Computed values

When gamma-molybdenum monocarbide (at 9 GPa) is calculated with RPBE (remark: without LO-TO splitting), the highest-frequency Γ mode without LO–TO splitting is 614 cm^-1.
We ran DFT-PBEsol on tetragonal Li4AgF5 [No. 139] (remark: without LO-TO splitting) and found that its highest-frequency Γ mode without LO–TO splitting is 613 cm^-1.
When rhombohedral CuAlTi2O6 [No. 146] (biaxial ε∥ = -2.25%, (0001) plane) is calculated with r2SCAN+D3(BJ)-ATM (remark: without LO-TO splitting), the highest-frequency Γ mode without LO–TO splitting is 763 cm^-1.
We ran MEAM (force field) on rhombohedral MnFeCo3Ni3 [No. 166] (remark: without LO-TO splitting) and found that its highest-frequency Γ mode without LO–TO splitting is 306 cm^-1.
We ran MACE-MPA-0 (machine-learned potential) on wurtzite magnesium oxide [No. 186] (biaxial ε∥ = +3%, (11-20) plane) (remark: without LO-TO splitting) and found that its highest-frequency Γ mode without LO–TO splitting is 496 cm^-1. In experiments on unstrained MgO (rocksalt, Fm-3m), the highest zone-centre phonon is 396 cm⁻¹ (single crystal, 300 K, infrared spectroscopic ellipsometry).
We ran DFT (LDA) on tetragonal lanthanum oxychloride (LaOCl) [No. 129] (remark: without LO-TO splitting) and found that its highest-frequency Γ mode without LO–TO splitting is 472 cm^-1.
We ran DFT-PBEsol on trigonal Sn3SSeTe [No. 156] (remark: without LO-TO splitting) and found that its highest-frequency Γ mode without LO–TO splitting is 191 cm^-1.
When a sheet of CdPSe3 (+1% biaxial strain in its plane) is calculated with PET-MAD-S 1.6+D3(BJ) (machine-learned potential) (remark: doubtful; without LO-TO splitting), the highest-frequency Γ mode without LO–TO splitting is 457 cm^-1.
When rock salt tin antimonide is calculated with DFT (LDA) (remark: without LO-TO splitting), the highest-frequency Γ mode without LO–TO splitting is 87 cm^-1.
We ran GFN1-xTB (tight binding) on zinc blende gallium arsenide (under uniaxial strain of +3% in the [110] direction) (remark: without LO-TO splitting) and found that its highest-frequency Γ mode without LO–TO splitting is 214 cm^-1. In experiments on unstrained GaAs (F-43m), the highest zone-centre phonon is 269.1 cm⁻¹ (polycrystal, 295 K, micro-Raman).
When orthorhombic Ru3Cu [No. 25] is calculated with DFT-PBEsol (remark: without LO-TO splitting), the highest-frequency Γ mode without LO–TO splitting is 258 cm^-1.
We ran revPBE on cubic Ta3AlC [No. 221] (remark: without LO-TO splitting) and found that its highest-frequency Γ mode without LO–TO splitting is 691 cm^-1.
We ran DFT (LDA) on rock salt gallium nitride (biaxial ε∥ = -1.5%, (001) plane) (remark: without LO-TO splitting) and found that its highest-frequency Γ mode without LO–TO splitting is 317 cm^-1. In the lab, unstrained GaN (F-43m) shows a highest zone-centre phonon of 552 cm⁻¹.
When MgAl [R-3m] (-1% uniaxial strain along [1-100]) is calculated with PET-OMat-S (machine-learned potential) (remark: without LO-TO splitting), the highest-frequency Γ mode without LO–TO splitting is 287 cm^-1.
We ran PET-OMat-S+D3(BJ) (machine-learned potential) on trigonal YSc2N3 [No. 164] (under uniaxial strain of +1% in the [0001] direction) (remark: without LO-TO splitting) and found that its highest-frequency Γ mode without LO–TO splitting is 620 cm^-1.
We ran PET-OMat-S (machine-learned potential) on Sn2GeSi3N8 [Pm] (remark: without LO-TO splitting) and found that its highest-frequency Γ mode without LO–TO splitting is 977 cm^-1.
When an ultrathin sheet of carbon (C) is calculated with WC (remark: without LO-TO splitting), the highest-frequency Γ mode without LO–TO splitting is 1589 cm^-1.
When tetragonal In3GaSe4 [No. 121] is calculated with DFT-PBEsol (remark: without LO-TO splitting), the highest-frequency Γ mode without LO–TO splitting is 254 cm^-1.
When tetragonal Bi2IrMnO6 [No. 99] is calculated with MACE-MPA-0 (machine-learned potential) (remark: doubtful: it relaxed to a cell whose proportions differ from the given one's by over 8%; without LO-TO splitting), the highest-frequency Γ mode without LO–TO splitting is 633 cm^-1.
We ran DFT (LDA) on Cs2SnPbCl6 [P4/mmm] (remark: without LO-TO splitting) and found that its highest-frequency Γ mode without LO–TO splitting is 259 cm^-1.
When trigonal SiGe [No. 164] (biaxial ε∥ = +3%, (0001) plane) is calculated with Tersoff (force field) (remark: without LO-TO splitting), the highest-frequency Γ mode without LO–TO splitting is 465 cm^-1. In experiments on Si0.5Ge0.5 (diamond-type random alloy, Fd-3m), the highest zone-centre phonon is 490 cm⁻¹ (film, 300 K, Raman scattering).
When rhombohedral ZrVH4 [No. 166] is calculated with MACE-MPA-0 (machine-learned potential) (remark: without LO-TO splitting), the highest-frequency Γ mode without LO–TO splitting is 1320 cm^-1.
When orthorhombic hafnium monosilicide (HfSi) [No. 65] is calculated with DFT-PBE (remark: without LO-TO splitting), the highest-frequency Γ mode without LO–TO splitting is 308 cm^-1.
We ran DFT-PBEsol on Tl2SiF6 [Fm-3m] (remark: without LO-TO splitting) and found that its highest-frequency Γ mode without LO–TO splitting is 697 cm^-1. Experiment gives it a highest zone-centre phonon of 690 cm⁻¹ (powder, ATR infrared spectroscopy).
When tetragonal InGa3Al2N6 [No. 115] (biaxial ε∥ = -0.75%, (110) plane) is calculated with DFT-PBE (remark: without LO-TO splitting), the highest-frequency Γ mode without LO–TO splitting is 753 cm^-1.
When zinc blende cadmium oxide is calculated with DFT (LDA) (remark: without LO-TO splitting), the highest-frequency Γ mode without LO–TO splitting is 354 cm^-1. When CdO (rocksalt, Fm-3m) is measured, the highest zone-centre phonon is 262 cm⁻¹ (infrared measurements).
When Mg2Br3I [P-6m2] is calculated with DFT (LDA) (remark: without LO-TO splitting), the highest-frequency Γ mode without LO–TO splitting is 298 cm^-1.
When Ca2OsH6 [Fm-3m] (+2% biaxial strain in the (110) plane, other dimensions held) is calculated with DFT-PBE (remark: without LO-TO splitting), the highest-frequency Γ mode without LO–TO splitting is 1910 cm^-1.
We ran PBEsol+D3(BJ) on NaCuSe [P4/nmm] (+2.4% uniaxial strain along [110]) (remark: without LO-TO splitting) and found that its highest-frequency Γ mode without LO–TO splitting is 224 cm^-1.
When monoclinic Mg2Sn2GeO8 [No. 12] is calculated with MACE-MPA-0 (machine-learned potential) (remark: without LO-TO splitting), the highest-frequency Γ mode without LO–TO splitting is 686 cm^-1.
When rhombohedral CdZnO2 [No. 160] is calculated with DFT (LDA) (remark: without LO-TO splitting), the highest-frequency Γ mode without LO–TO splitting is 563 cm^-1.
We ran Stillinger-Weber (force field) on wurtzite cadmium sulphide [No. 186] (strained +2.25% in shear between [11-20] and [0001]) (remark: without LO-TO splitting) and found that its highest-frequency Γ mode without LO–TO splitting is 385 cm^-1. As measured, CdS (F-43m) has a highest zone-centre phonon of 246 cm⁻¹ (film, 4.1 nm, 100 K, in situ resonant Raman).